Simulation summary

SCAN+rVV10 gives TiTa6W (space group Pm-3, No. 200) a cell volume per atom of 17.4 Å3/atom. MACE-MPA-0 (machine-learned potential) predicts that Fe2ZrSi2 (space group I4/mmm, No. 139) has a cell volume per atom of 14.0 Å3/atom. r²SCAN predicts that Zn2SnSiAs4 (space group P1, No. 1) has a cell volume per atom of 23.5 Å3/atom. PET-MAD-S 1.6 (machine-learned potential) gives BaSr3Sn2Te6 (space group P1, No. 1) a cell volume per atom of 37.2 Å3/atom. PET-OMat-S (machine-learned potential) predicts that Ti4CuAg5 (space group Amm2, No. 38) has a cell volume per atom of 16.9 Å3/atom. TM gives YVSe4 (space group I41/a) a cell volume per atom of 24.7 Å3/atom. r²SCAN predicts that Mg4SnTe5 (space group Imm2) has a cell volume per atom of 35.8 Å3/atom. PET-OMat-S (machine-learned potential) gives RuNi2Al3 (space group P4/mmm, No. 123) a cell volume per atom of 12.6 Å3/atom. r2SCAN+D4 gives Sr5AgO6 (space group C2/m, No. 12) a cell volume per atom of 16.4 Å3/atom. r²SCAN gives SrRh2SiGe (space group P4/nmm, No. 129) a cell volume per atom of 18.1 Å3/atom. CAM-B3LYP predicts that Pb4Sn4Se2Te3S3 (space group C2/m, No. 12) has a cell volume per atom of 30.7 Å3/atom. LDA predicts that chalcopyrite ZnSiAs2 (space group I-42d) has a cell volume per atom of 20.7 Å3/atom. PET-OMAD-S (machine-learned potential) predicts that NbMoO4 (space group I-4m2, No. 119) has a cell volume per atom of 11.2 Å3/atom. PET-MAD-S 1.6+D3(BJ) (machine-learned potential) gives ZrSnTe4 (space group Cmc21, No. 36) a cell volume per atom of 31.7 Å3/atom. HISS predicts that Ti4VMo (space group Amm2, No. 38) has a cell volume per atom of 16.2 Å3/atom. PET-OMAD-S (machine-learned potential) gives Ba4AuPTeS (space group Pm) a cell volume per atom of 35.9 Å3/atom. MACE-MPA-0 (machine-learned potential) gives Au2Cu2SnBi (space group I4mm) a cell volume per atom of 19.9 Å3/atom. r²SCAN gives Y3C (space group Immm, No. 71) a cell volume per atom of 25.9 Å3/atom. PBEsol gives LiVTiSe4 (space group Cm, No. 8) a cell volume per atom of 19.2 Å3/atom. SevenNet-l3i5 (machine-learned potential) predicts that Cd2HgTe3 (space group Imm2) has a cell volume per atom of 36.6 Å3/atom. PBEsol gives Mo3WAu8 (space group Imm2) a cell volume per atom of 16.3 Å3/atom. PBEsol predicts that Fr2RbNbTe4 (space group I-42m) has a cell volume per atom of 46.0 Å3/atom. PBEsol gives BaCuSn (space group C2/m, No. 12) a cell volume per atom of 28.3 Å3/atom. PBEsol predicts that Pb5SnSe6 (space group P2/m) has a cell volume per atom of 27.9 Å3/atom. r²SCAN gives InGa4P3NSb (space group Cm, No. 8) a cell volume per atom of 20.5 Å3/atom. r²SCAN predicts that CaH2 (space group Fm-3m) has a cell volume per atom of 13.3 Å3/atom. In experiments on CaH2 (Pnma), the volume is 11.98 Å³/atom (diffraction). PBEsol predicts that Zr3TaC2 (space group P-3m1) has a cell volume per atom of 15.9 Å3/atom. r²SCAN predicts that VPd2 (space group C2/m, No. 12) has a cell volume per atom of 14.1 Å3/atom. When VPd2 (Immm) is measured, the volume is 14.18 Å³/atom (diffraction). PBEsol+U+D4 predicts that uranyl metaborate (UB2O6) (space group C2/c, No. 15) has a cell volume per atom of 12.7 Å3/atom. In experiments on it, the volume is 12.85 Å³/atom (diffraction). PBEsol predicts that L10 NiMn (space group P4/mmm) has a cell volume per atom of 11.8 Å3/atom. As measured, NiMn (P4/mmm) has a volume of 11.89 Å³/atom (diffraction). PBEsol predicts that ZnCd3Te4 (space group P1) has a cell volume per atom of 38.4 Å3/atom. PET-MAD-S 1.6+D3(BJ) (machine-learned potential) gives BaSrPt2Te2 (space group Imm2, No. 44) a cell volume per atom of 27.5 Å3/atom.